At the PET-OMAD-S+D3(BJ) (machine-learned potential) level, wurtzite-kesterite Ag2ZnSnS4 shows a bulk elastic modulus of 69 GPa.

According to optB86b-vdW, SeOF2 [P1, no. 1] has a volume of 16.5 Å3/atom. In experiments on SeOF2 (Pca21), the volume is 16.44 Å³/atom (diffraction).

According to DFT (r2SCAN), HfZrCo2Zn [Imm2] (+2.25% uniaxial strain along [010]) has a largest Hf–ligand distance in the first coordination shell of 3.376 Å and an average lateral strain of -0.662 %.

According to CHGNet 0.3.0 (machine-learned potential), InTe [Fm-3m, no. 225] (-2% uniaxial deformation along [111]) has a volume of 31.1 Å3/atom. As measured, unstrained InTe (Fm-3m) has a volume of 29.22 Å³/atom (diffraction).